According to DFT-PBE, ordered PbS₀.₈Te₀.₂ (No. 166) (remark: doubtful) has an average electron effective mass of 0.15 m0.

According to PW91, the (111) surface plane of ferrite (Fe) (9.8 Å thick film) has a WF of 3.43 eV. Experimentally, the (111) surface of Fe (Im-3m) has a work function of 4.81 eV ((111) face).